Computed values

We ran MACE-MPA-0 (machine-learned potential) on spinel cobalt rhodium oxide (+1% (001) biaxial strain) and found that its volume per atom is 11.5 Å³ per atom.

When orthorhombic ordered In0.4Ga0.6Sb in Imm2, #44 (uniaxial strain ε = -2.4% along [100]) is calculated with PET-MAD-S 1.6 (machine-learned potential), the volume per atom is 30.9 Å³ per atom.

We ran vdW-DF-cx on monoclinic Na2ZnO2 in P2_1/c, #14 and found that its volume per atom is 13.4 Å³ per atom.

We ran MACE-MPA-0+D3(BJ) (machine-learned potential) on orthorhombic sodium cobalt oxide in Pmmn, #59 (uniaxial strain ε = +1% along [001]) and found that its volume per atom is 10.4 Å³ per atom.

We ran LDA on lautite (CuAsS) (+2% (001) biaxial strain) and found that its volume per atom is 18.7 Å³ per atom. Experiment gives unstrained CuAsS (Pnma) a volume of 19.37 Å³/atom (diffraction).

We ran PBEsol on Cs2FI in R-3m (at 6 GPa) and found that its volume per atom is 30.3 Å³ per atom.

We ran PBE on monoclinic AlAg in C2/m, #12 and found that its volume per atom is 17.0 Å³ per atom. Experiment gives AlAg (R-3m) a volume of 17.18 Å³/atom (diffraction).

We ran optB88-vdW on rock-salt zirconium monophosphide and found that its volume per atom is 18.7 Å³ per atom. As measured, ZrP (Fm-3m) has a volume of 18.30 Å³/atom (diffraction).

When aluminium is calculated with PBEsol (remark: doubtful), the volume per atom is 16.2 Å³ per atom. In the lab, it shows a volume of 16.60 Å³/atom (diffraction).

We ran PBE on orthorhombic CaMgAsCl in Pmm2, #25 and found that its volume per atom is 24.7 Å³ per atom.

When hexagonal TaNb5N6 in P-6, #174 is calculated with r²SCAN, the volume per atom is 11.4 Å³ per atom.

When tetragonal SrSc2Si2 in P4mm, #99 is calculated with PBE, the volume per atom is 31.8 Å³ per atom.

When Ge2HfSnO6 in I4mm (at 6 GPa) is calculated with PBEsol, the volume per atom is 12.8 Å³ per atom.

When In6Se7 in P21/m is calculated with PET-OMAD-S (machine-learned potential), the volume per atom is 25.3 Å³ per atom. Measurements on In6Se7 (P21) find a volume of 25.55 Å³/atom (diffraction).

We ran PBEsol on orthorhombic ordered GaP0.25As0.75 in Fmm2, #42 and found that its volume per atom is 22.0 Å³ per atom.

We ran GFN1-xTB (tight binding) on cubic trinickel silicide in Pm-3m, #221 (pressure: 10 GPa) and found that its volume per atom is 11.2 Å³ per atom.

We ran PBE+D3(BJ) on monoclinic ordered W0.25Mo0.75S1.5Se0.5 in Cm, #8 (+4.5% (100) biaxial strain) and found that its volume per atom is 19.3 Å³ per atom.

We ran PET-OMat-S (machine-learned potential) on In3P2Sb in Imm2 and found that its volume per atom is 29.5 Å³ per atom.

We ran PET-MAD-S 1.6+D3(BJ) (machine-learned potential) on HfSnCl8 in P2 and found that its volume per atom is 27.0 Å³ per atom.

We ran CHGNet 0.3.0 (machine-learned potential) on monoclinic GeSi3C3Sn in Pm, #6 (pressure: 7.5 GPa) and found that its volume per atom is 13.4 Å³ per atom.

We ran PBE on monoclinic ordered LiTa0.5Nb0.5O3 in C2/m, #12 and found that its volume per atom is 12.6 Å³ per atom.

We ran PBEsol on tetragonal TiWCo3Al3 in P-4m2, #115 and found that its volume per atom is 12.9 Å³ per atom.

We ran GFN1-xTB (tight binding) on monoclinic ordered In0.5Ga0.25Al0.25N in Cm, #8 and found that its volume per atom is 14.8 Å³ per atom.

When tetragonal Ni5Au3 in I4/mmm, #139 (-1% (110) biaxial strain) is calculated with PBE, the volume per atom is 13.5 Å³ per atom.

When trigonal ordered Hf1.5Ti0.5AlC in P-3m1, #164 (+1.5% (0001) biaxial strain) is calculated with PET-OMAD-S (machine-learned potential), the volume per atom is 16.0 Å³ per atom.

When rock-salt silver(I) chloride in Fm-3m, #225 (uniaxial strain ε = -1.5% along [001]) is calculated with PET-MAD-S 1.6 (machine-learned potential), the volume per atom is 21.4 Å³ per atom. When unstrained AgCl (Fm-3m) is measured, the volume is 21.33 Å³/atom (diffraction).

We ran PBEsol on cubic platinum monosilicide in F-43m, #216 (pressure: 12 GPa) and found that its volume per atom is 18.0 Å³ per atom. As measured, PtSi (Pnma) at ambient pressure has a volume of 14.95 Å³/atom (diffraction).

We ran PBEsol on Cr3Si-type V3As (+1% (110) biaxial strain) and found that its volume per atom is 12.9 Å³ per atom.

We ran PBE on tetragonal HfNbC2 in P4/mmm, #123 (+1.6% (100) biaxial strain) and found that its volume per atom is 12.1 Å³ per atom.

When Th3P4-type trizirconium tetranitride is calculated with PBEsol, the volume per atom is 10.8 Å³ per atom. Measurements on Zr3N4 (I-43d) find a volume of 10.94 Å³/atom (diffraction).

We ran rev-vdW-DF2 on 1T-platinum(IV) selenide (+0.5% (0001) biaxial strain) and found that its volume per atom is 20.6 Å³ per atom. Experimentally, unstrained PtSe2 (P-3m1) has a volume of 20.18 Å³/atom (diffraction).

When Al3PAs2 in Imm2 (-2% uniaxial strain along [010]) is calculated with LDA, the volume per atom is 21.3 Å³ per atom.